We ran r²SCAN on MnPd6Au2 (C2/m) and found that its bulk modulus B is 168 GPa.

We ran r2SCAN+U on SrFe(SeO4)2 (P-1) and found that its bulk modulus B is 59 GPa.

We ran r²SCAN on La2Pt4Al3Ge (P-4m2) and found that its bulk modulus B is 128 GPa.

When Ni2VAl (Fm-3m) is calculated with r²SCAN, the bulk modulus B is 201 GPa.

When Sr2Pd3AgAl4 (P-4m2) is calculated with r²SCAN, the bulk modulus B is 81 GPa.

We ran r²SCAN on Ba2Zn2As2O (P63/mmc) and found that its bulk modulus B is 59 GPa.

When HfVS4 (C2/m) is calculated with r2SCAN+rVV10, the bulk modulus B is 40 GPa.

When CrNiAs (P-62m) is calculated with r²SCAN, the bulk modulus B is 138 GPa.

When ZrCuZnSn (Pmmm) is calculated with r²SCAN, the bulk modulus B is 112 GPa.

We ran r²SCAN on SrPdZrS3 (P21/m) and found that its bulk modulus B is 70 GPa.

When Y3MgZn4 (R-3m) is calculated with r²SCAN, the bulk modulus B is 63 GPa.

Experimentally, TaB (Cmcm) has a bulk modulus of 302 GPa (compression measurement). When CrB-type tantalum monoboride is calculated with r²SCAN, the bulk modulus B is 301 GPa.

When SrCaZn2In2 (P-3m1) is calculated with r²SCAN, the bulk modulus B is 43 GPa.

When Nb2Ir2GaSb (I-42d) is calculated with r²SCAN, the bulk modulus B is 191 GPa.

When La2Au4Zn3Ga (P-4m2) is calculated with r²SCAN, the bulk modulus B is 97 GPa.

When YZn3 (Pnma) is calculated with r²SCAN, the bulk modulus B is 81 GPa.